DFT results

At the PET-OMAD-S (machine-learned potential) level, layered LiCoO2 [R-3m] shows a B$_{0}$ of 156 GPa. When it is measured, the bulk modulus is 149 GPa.
At the PET-OMat-S (machine-learned potential) level, ordered Sn$_{0.5}$Si$_{0.5}$O$_{2}$ [I-4] (-2.4% uniaxial strain along [001]) shows a V/N of 18.4 Å3/atom.
At the PET-OMAD-S (machine-learned potential) level, HgCdSSe [P3m1] shows a Voigt–Reuss–Hill shear modulus of 14.35 GPa, an aggregate Young's modulus Y (VRH) of 39.55 GPa, an elastic stiffness constant C$_{11}$ of 74.03 GPa, an elastic stiffness constant C$_{12}$ of 47.77 GPa, an elastic stiffness constant C$_{13}$ of 39.33 GPa and an elastic stiffness constant C$_{33}$ of 85.40 GPa.
At the GGA-PBEsol level, fluorite-type lanthanum dihydride [Fm-3m] (at 10 GPa) shows a N(E) within ~0.2 eV of E$_{F}$ of 0.287 states/eV per atom, a mean carrier speed at the Fermi energy of 5.521 10⁵ m/s, a Drude ħω_p (rms average over x, y and z) of 4.320 eV and a direction-averaged ρλ of 15.21 10⁻¹⁶ Ω m². Experiment gives LaH2 (Fm-3m) a plasma energy of 3.88 eV (film, ellipsometry).
At the rVV10 level, B1 titanium carbide (+1.6% biaxial strain in the (110) plane) shows a N(E) within ~0.2 eV of E$_{F}$ of 0.155 states/eV per atom, a mean carrier speed at the Fermi energy of 5.483 10⁵ m/s, a Drude ħω_p (rms average over x, y and z) of 3.525 eV, a direction-averaged ρλ of 24.05 10⁻¹⁶ Ω m², an energy relative to the unstrained structure of 8.132 meV atom⁻¹ and a mean in-plane stress σ$_{∥}$ (positive = tensile) of 7.912 GPa.
At the PET-OMat-S (machine-learned potential) level, rorisite (CaFCl) (-3% biaxial strain in the (001) plane) shows an energy relative to the unstrained structure of 6.043 meV atom⁻¹ and a mean in-plane stress σ$_{∥}$ (positive = tensile) of -1.200 GPa.
At the GGA-PBEsol level, ordered Ge$_{0.25}$Si$_{0.75}$ [P3m1] (-1.6% biaxial strain in the (0001) plane) shows an energy relative to the unstrained structure of 7.357 meV atom⁻¹ and a mean in-plane stress σ$_{∥}$ (positive = tensile) of -3.621 GPa.
At the LAK level, PbTiS$_{3}$ (lead titanium sulfide) [P4mm] shows a theoretical lowest direct band-gap energy E$_{dir}$ of 0.997 eV.
According to GGA-PBEsol, ordered Ga$_{0.5}$Al$_{0.5}$P [P-4m2] (+3.6% biaxial strain in the (110) plane) has a longitudinal sound velocity v$_{l}$ (polycrystalline) of 6.596 km s⁻¹, a S-wave velocity of the polycrystalline material of 3.882 km s⁻¹ and a Debye temperature (elastic) of 464.6 K.
At the GGA-PBEsol level, Al$_{3}$P$_{2}$As [P3m1] shows an electron effective mass of 0.32 m₀.
According to PET-OMAD-S (machine-learned potential), TaNbSi (tantalum niobium silicide) [P3m1] has an elastic stiffness constant C$_{44}$ of 86.82 GPa, a ν$_{VRH}$ of 0.353, a longitudinal sound velocity v$_{l}$ (polycrystalline) of 4.968 km s⁻¹, a S-wave velocity of the polycrystalline material of 2.367 km s⁻¹ and a Debye temperature (elastic) of 306.7 K.
According to GGA-PBEsol, aluminum nitride (at 6 GPa) has a (V − V$_{0}$)/V$_{0}$ of -2.778 %.